Computed values

Measurements on YAl (Cmcm) find a density of 3.921 g/cm³ (X-ray density). Within revTPSS, YAl (space group Cmcm) is found to have a density of 3.96 g/cm³ and a states at Fermi level of 1.17 per eV per atom.

Within DFT (r2SCAN), InPF6 (space group R-3m, #166) is found to have a shear modulus of 6 GPa and a Young's modulus of 17 GPa.

Within DFT (r2SCAN), a Mn3Ta(10-11) slab (space group P3m1, #156) is found to have a surface energy of 2.46 J/m².

HfZn3 (space group P63/mmc) was studied in DFT (r2SCAN), where its net moment equals 0.00 μB per atom.

double perovskite NbAlSr2O6 was studied in DFT (r2SCAN), where its net moment equals 0.00 μB per atom.

Within r²SCAN+D4, GaSe2 (space group P-1, #2) is found to have a shear modulus of 13 GPa and a Young's modulus of 33 GPa.

Within DFT (r2SCAN), the neutral zinc vacancy in Al2Zn2Ag (space group R-3m, #166) is found to have a change of the net moment by a vacancy of 0.00 μB.

Within an estimate of Ce³⁺'s light (PBEsol ΔSCF and a learned potential's force constants, scaled to measurement), PbCa3Se4 (space group Pmmm, #47) is found to have an estimated energy of Ce³⁺'s 5d-4f emission of 2.69 eV.

The (0001) surface of CrRu3 (space group P63/mmc) was studied in DFT (r2SCAN), where its adsorption energy of H2O by r2SCAN equals -0.66 eV, its adsorption energy of NH3 by r2SCAN equals -1.04 eV and its adsorption energy of H2O less that of NH3 by r2SCAN equals 0.379 eV.

a NbZr3O(111) slab (space group Pm-3m, #221) was studied in DFT (r2SCAN), where its surface energy equals 1.94 J/m².

Within r²SCAN+rVV10, Al2MgGeN4 (space group I-42m, #121) is found to have an energy of formation of -1.20 eV per atom.

Within DFT (r2SCAN), Sn5InNiY2 (space group Amm2, #38) is found to have a mean energy of a set of vacancies of 1.10 eV.

Zr2YN3 (space group P-3m1, #164) was studied in DFT (r2SCAN), where its net moment equals 0.00 μB per atom.

a HgMg3Te4(110) slab (space group I-42m, #121) was studied in r²SCAN+rVV10, where its surface energy equals 0.41 J/m².

Within r²SCAN+rVV10, the (133) surface of Tl2SeS (space group Fmmm) is found to have a surface energy of 0.40 J/m².

RbGaTe2 (space group I4/mcm) was studied in r²SCAN+rVV10, where its net moment equals 0.00 μB per atom.

Within DFT (r2SCAN), interstitial hydrogen in Mn5GeSi2 (space group Amm2, #38) is found to have a binding energy of one added H atom of -0.04 eV and a volume that one added H atom takes up of -0.3 Å³.

Sr2(CN2)F2 (space group Cmce) was studied in hybrid DFT (HSE06), where its calculated band gap equals 5.20 eV.

The (0001) surface of Lu3Tl (space group P63/mmc) was studied in DFT (r2SCAN), where its work function equals 3.67 eV.

Within r²SCAN+rVV10, the indium self-interstitial in In2Se2S (space group I41md, #109) is found to have a volume that one added In atom takes up of 21.1 Å³ and a change of the cell's net moment with one In atom added of 0.00 μB.

In experiments on MgV2O6 (C2/m), the volume is 11.28 Å³/atom (diffraction). brannerite-type MgV2O6 (space group C2/m) was studied in r²SCAN+rVV10, where its volume equals 10.9 Å³ per atom.

Within DFT (r2SCAN), the (321) surface of W4Mo (space group I4/m) is found to have a surface energy of 3.74 J/m².

NpAgO4 (space group P21/c, #14) was studied in DFT (r2SCAN), where its energy of formation equals -2.01 eV per atom.

Within DFT (r2SCAN), Y2TeS (space group R3m) is found to have a bulk modulus of 79 GPa.

Al2PbS4 (space group Cccm, #66) was studied in DFT (r2SCAN), where its volume equals 23.4 Å³ per atom.

Within r²SCAN+rVV10, MgBi2O4 (space group C2/m, #12) is found to have a net moment of 0.00 μB per atom.

GaZn3AgS5 (space group P1, #1) was studied in r²SCAN+rVV10, where its volume equals 20.1 Å³ per atom.

YHfN2 (space group R-3m) was studied in DFT (r2SCAN), where its volume equals 12.9 Å³ per atom.

Al12TiMg16 (space group I-43m, #217) was studied in DFT (r2SCAN) (remark: the magnetic order is undecided), where its largest atomic moment equals 0.88 μB, its magnetisation equals 0.02 T, its size of the spin polarisation at Fermi level equals 15 % and its lead of parallel spins over the best other order equals 1 meV per magnetic atom.

Ga8Cd16Ag7NaS32 (space group Cm, #8) was studied in r²SCANh, where its calculated band gap equals 2.30 eV.

Within revTPSS, Ni4Mn (space group I4/m, #87) is found to have an energy of formation of -0.05 eV per atom.

Within DFT (r2SCAN), Ir6Sr4O19 (space group I23, #197) is found to have an elongation of the equilibrium shape of 1, a flatness of the equilibrium shape of 1, a mean surface energy of the equilibrium shape of 1.121 J/m², a formation energy of a 5 nm particle of -1.439 eV per atom and a sphericity of the equilibrium shape of 0.96.